Calculated properties

r2SCAN+U gives Cu5Cr2O10 (P-1) an atomic volume of 11.8 Å^3/atom.
r2SCAN meta-GGA predicts that Ca2Ni3RuAs4 (P-4m2) has an atomic volume of 16.5 Å^3/atom.
r2SCAN meta-GGA gives Li3PaZr2S6 (C2/m) an atomic volume of 18.6 Å^3/atom.
r2SCAN meta-GGA gives NaPbClF2 (Cmcm) an atomic volume of 18.9 Å^3/atom.
r2SCAN meta-GGA gives CaMg6Si2 (P4/mmm) an atomic volume of 21.9 Å^3/atom.
r2SCAN+rVV10 predicts that La4Bi2N (I4/mmm) has an atomic volume of 30.1 Å^3/atom.
r2SCAN meta-GGA gives GdYO2Cl2 (P4mm) an atomic volume of 17.2 Å^3/atom.
r2SCAN+rVV10 gives Rb10O3Br4 (I4/mmm) an atomic volume of 33.2 Å^3/atom.
r2SCAN+rVV10 predicts that YICl (C2/m) has an atomic volume of 31.4 Å^3/atom.
r2SCAN+rVV10 predicts that C12H8F3N3O (P-1) has an atomic volume of 9.7 Å^3/atom.
r2SCAN meta-GGA gives Sr3VN3 (P63/m) an atomic volume of 19.7 Å^3/atom.
r2SCAN+rVV10 gives Cu2As4S3Cl2 (P21/m) an atomic volume of 22.1 Å^3/atom.
r2SCAN meta-GGA gives Na2Tl(CO3)(PO4) (P21/m) an atomic volume of 13.7 Å^3/atom.
r2SCAN+rVV10 gives La4SiSeS2 (P2/m) an atomic volume of 27.3 Å^3/atom.
r2SCAN meta-GGA predicts that ZrNiCuGa (F-43m) has an atomic volume of 14.3 Å^3/atom.
r2SCAN meta-GGA gives Zr2Zn3Al (Pmm2) an atomic volume of 17.2 Å^3/atom.
r2SCAN+rVV10 predicts that KLiPuCl5 (C2/c) has an atomic volume of 29.0 Å^3/atom.
r2SCAN meta-GGA predicts that TiTa4W3 (Pmmm) has an atomic volume of 17.0 Å^3/atom.
r2SCAN+U+rVV10 gives MnH2Cl4 (C2/m) an atomic volume of 19.8 Å^3/atom.
r2SCAN meta-GGA predicts that CaAu5Ge2 (Immm) has an atomic volume of 20.0 Å^3/atom.
r2SCAN+U predicts that KFe(HPO3)2 (P63mc) has an atomic volume of 12.6 Å^3/atom.
r2SCAN+rVV10 predicts that C2H24Co2N22O8 (P-1) has an atomic volume of 8.4 Å^3/atom. In experiments on C2H24Co2N22O8 (P-1), the volume is 8.67 Å³/atom (133 K, diffraction).
r2SCAN meta-GGA gives Ta2NbPd8 (C2/m) an atomic volume of 15.6 Å^3/atom.
r2SCAN+rVV10 predicts that C8H8DyNO9 (P-1) has an atomic volume of 10.0 Å^3/atom.